Ag2InAu2Sb (P-4m2); HSE; density of states within about 0.2 eV of the Fermi level 0.280 states/eV per atom
GaIrMgSr (R3m), in the SrMgNiGa lattice; HSE; density of states within about 0.2 eV of the Fermi level 0.495 states/eV per atom
NbAlSn2O6 (Pmm2); GGA-PBEsol (remark: doubtful: it relaxed to a cell whose proportions differ from the given one's by over 8%); lowest optical phonon at the zone centre (negative if imaginary) -109.3 cm⁻¹; mean electronic relative permittivity 7.090; long-wavelength refractive index (mean over directions) 2.663
CuSr2O2Se (P4/mmm); GGA-PBEsol; density of states within about 0.4 eV of the Fermi level 0.319 states/eV per atom; highest zone-centre vibration of the computed cell 546.6 cm⁻¹
LiBO2 (I-42d); LDA; volume 6.9 Å³ per atom [experiment: LiBO2 (P21/c): volume 9.26 Å³/atom (diffraction)]
Si2SeS3 (C2); GGA-PBEsol; static dielectric constant 8.2
Ti2Sn (P63/mmc); GGA-PBEsol; volume 17.7 Å³ per atom [experiment: volume 17.81 Å³/atom (diffraction)]
Rh3CuAl4 (P4/mmm); MACE-MPA-0 (machine-learned potential); lowest optical phonon at the zone centre (negative if imaginary) 83.74 cm⁻¹
Sn2Rh (Fm-3m), biaxially strained by -2% in the (001) plane; GGA-PBEsol (remark: without LO-TO splitting); highest zone-center phonon frequency 173 cm⁻¹
ZnHgSe2 (Cm); HSE; computed band gap 0.92 eV
Zr4CB3 (P2/m); HSE; formation energy -0.56 eV per atom
AlGa2InSb4 (P3m1); r²SCAN; computed band gap 0.27 eV
TaKN2 (I-42d); r²SCAN; volume 18.4 Å³ per atom
BeGeN2 (I-42d); LC-ωPBE+SOC; computed band gap 9.64 eV [experiment: BeGeN2 (Pmc21): band gap 4.9 eV (powder, diffuse reflectance)]
InGa3Te2S2 (P3m1), at 1.5 GPa; r2SCAN+D3(BJ); change in volume -4.499 %
Pt3GeSe4Te4 (Cm); LDA; density of states within about 0.4 eV of the Fermi level 0.363 states/eV per atom